Calculated properties

SrCu₂Be in R-3m / r²SCAN / theoretical density: 4.95 g cm⁻³ / formation energy ΔEcp relative to the most competing phases: 77 meV/atom / crystal binding energy relative to isolated atoms: 3.37 eV/atom / electronic density of states at the Fermi level N(EF): 0.48 per eV per atom
TaW₂B₃ in Cmcm, gap: HSE06, wavelength: 248, period: 100, width: 30, height: 150 / an index that was given by hand (remark: with an index that was given by hand) / wire-grid polarisation extinction ratio for 248 nm light: 35.6 dB / 248 nm transmittance as a wire-grid polarizer: 43 % / Re(ñ) of the film at 248 nm: 2.40 / extinction coefficient k of the film at 248 nm: 1.87
Sc₂AsSe in P4/mmm / r²SCAN / theoretical density: 4.96 g cm⁻³ / formation energy ΔEcp relative to the most competing phases: 17 meV/atom / electronic density of states at the Fermi level N(EF): 0.38 per eV per atom
antiperovskite Ca3BiN in Pm-3m / r²SCAN / average volume per atom: 23 Å³ per atom; vs experiment: volume 23.36 Å³/atom (diffraction)
MoB₂S₄ in R-3m / r2SCAN+rVV10 / theoretical density: 3.75 g cm⁻³ / formation energy ΔEcp relative to the most competing phases: 13 meV/atom / crystal binding energy relative to isolated atoms: 5.11 eV/atom
NbGaAl₄ in P6₃22 / r²SCAN / formation energy from the elements: -0.2 eV/atom
TiNb₂Cu in P4/nmm / r²SCAN / shear modulus μ: 32 GPa / elastic modulus (E): 89 GPa
HgZnTe2 in Pna21 / strained cells' levels (r2SCAN, without spin-orbit coupling) / hole deformation potential: 2.6 eV
ScZr₂N₃ in Immm / r²SCAN / magnetic moment per atom: 0.0 μB per atom
TaW₃ in Fm-3m / G0W0 from r2SCAN / hot-electron lifetime at 2 eV (G0W0): 20.9 fs / G₀W₀ IMFP for 2 eV electrons: 16.8 nm / G₀W₀ IMFP for 5 eV electrons: 1.3 nm / τh at 2 eV (G₀W₀): 10.1 fs / inelastic mean free path (IMFP) of 2 eV holes from G₀W₀: 4.4 nm
TaO(AsO₄) in P2₁2₁2₁ / r²SCAN / electronic contribution to the dielectric constant: 3.60 / wavenumber of the lowest optical phonon at the Γ point: 42 cm⁻¹ / frequency of the highest optical mode at the Γ point (LO–TO splitting included): 1066 cm⁻¹ / mean polar phonon frequency: 205 cm⁻¹
Sc₂NS in P6₃/mmc / phonons alone in r2SCAN, at 300 K / electron MFP at 300 K from r²SCAN: 5.9 nm
Y₂Mo₂O₇ in I4₁/a / r2SCAN+U / theoretical density: 5.86 g cm⁻³ / formation energy ΔEcp relative to the most competing phases: -24 meV/atom
CdSb₂ in Pna2₁, temperature: 900, bands: hse06, carriers: electrons, doping: 19 / r2SCAN's bands fitted to HSE06's (with spin-orbit coupling) / E_CBM − E_VBM of the bands used (HSE06+SOC): 1.13 eV
BiTe₂ in C2/m / r2SCAN+rVV10 / average volume per atom: 33 Å³ per atom
ScC₆As in P6₃mc / r²SCAN / formation energy from the elements: 0.8 eV/atom